With HSE06@PBE, we obtain for a sheet of GaS (-1.5% biaxial strain in its plane) a calculated smallest direct gap of 4.088 eV.
Calculations on BaNi2As2 (C2/m) (under biaxial strain of +1.6% in the (001) plane) with PBEsol yield a density of states within about 0.2 eV of the Fermi level of 0.714 states/eV per atom, an energy relative to the unstrained cell of 4.140 meV/atom and a mean in-plane stress, positive in tension of 2.095 GPa.
With PBE+D3, we obtain for AlB3N4 (Imm2) (P = 2 GPa) a mean electron effective mass of 0.54 m_e.
Calculations on Cd3Se3O10 (P2_1) with PBE0@PBE yield a calculated smallest direct gap of 5.720 eV. In the lab, it shows a band gap of 4.39 eV (298 K, UV-vis diffuse reflectance).
With r²SCAN+rVV10, we obtain for Sc2GaAlO6 (Cm) a mean electron effective mass of 0.53 m_e.
Calculations on YLuO3 (P3m1) with MACE-MPA-0 (machine-learned potential) yield a shear modulus (Hill average) of 49.01 GPa, a Young's modulus (Hill average) of 133.0 GPa, an elastic constant C11 of 263.8 GPa, an elastic constant C12 of 148.3 GPa, an elastic constant C13 of 104.1 GPa and an elastic constant C33 of 191.8 GPa.
With PBE+D3(BJ), we obtain for AgAsS2 (R-3m) a shear modulus (Hill average) of 28.90 GPa, a Young's modulus (Hill average) of 77.64 GPa, an elastic constant C11 of 139.2 GPa, an elastic constant C12 of 53.05 GPa and an elastic constant C13 of 64.67 GPa.
With PBE, we obtain for Zn3InGaO6 (R3m) (+3% uniaxial strain along [0001]) a calculated band gap of 0.83 eV. Measurements on Zn3InGaO6 (amorphous) find an optical gap of 2.95 eV (298 K, nominal target composition, film Zn content differs, Tauc plot).